Task: estimate the r²SCAN+U result for NaNiRuO4 (P2/c).
Answer: highest magnetic moment on any atom 1.60 μB, μ_0M_s 0.00 T and ferromagnetic stabilization energy relative to the lowest competing magnetic order -87 meV per magnetic atom

Q: What does r²SCAN+U give for K2CuMnF6 (P4/mbm)?
A: The ρ is 3.69 g/cc and the energy relative to competing phases is -6 meV atom⁻¹.

Task: estimate the r2SCAN result for Zr6PbBi (P-4m2).
Answer: E_f -0.3 eV per atom

Task: estimate the r2SCAN result for NaLa2CuTe6 (P4/nmm).
Answer: V/N 30 A^3/atom

Q: What does r2SCAN give for Y2HgGa3 (Fmmm) (no spin)?
A: The V/N is 21 A^3/atom.

Q: What does HSE06 give for CaCuN (I4/mmm) (no spin)?
A: The theoretical VBM–CBM gap is 0.7 eV.

Q: What does r2SCAN give for HfPt3B2 (P6/mmm)?
A: The E_f is -0.3 eV per atom.

Task: estimate the r²SCAN+rVV10 result for PrBi2O4Br (P4/mmm).
Answer: V/N 18 A^3/atom
Experiment gives PrBi2O4Br (P4/mmm) a volume of 17.89 Å³/atom (diffraction).

Task: estimate the r²SCAN+U result for Cs3Ni2I7 (I4/mmm).
Answer: net spin moment 0.0 Bohr magnetons per atom

Q: What does PBE give for AlCr2O5 (C2/c)?
A: The ρ is 4.56 g/cc, the energy relative to competing phases is 33 meV atom⁻¹ and the atomization energy per atom is 5.64 eV per atom.

Task: estimate the r2SCAN result for Zr3N3TeF (Cmcm).
Answer: net spin moment 0.0 Bohr magnetons per atom

Q: What does r2SCAN give for ordered Ba0.5Ca0.5F2 (P4/mmm)?
A: The V/N is 16 A^3/atom.